Computed values

| formula | symmetry | system | theory | cell volume per atom [Å^3/atom] | measured |
|---|---|---|---|---|---|
| HfZrSe2Te2 | Pm | - | PBE+D3(BJ) | 26.5 | - |
| Al4TeSe2S | P3m1, #156 | -0.8% strain applied along the [1-100] axis | PBE+D3(BJ) | 25.0 | - |
| NaLiNb2O6 | R3 | +3% uniaxial strain along [0001] | PBE | 12.0 | - |
| rock-salt zirconium nitride | - | - | RPBE | 12.3 | volume 11.99 Å³/atom (diffraction) |
| TiMo | Cmmm, #65 | (001) plane strained biaxially by +0.5% | AM05 | 15.6 | - |
| OsCoNiSi6 | P3m1, #156 | - | PBEsol | 13.6 | - |
| HfSnGe2O8 | I-4, #82 | -1.6% strain applied along the [001] axis | PBEsol | 10.2 | - |
| Ge2SbAlS5 | P3m1, #156 | - | LDA | 19.3 | - |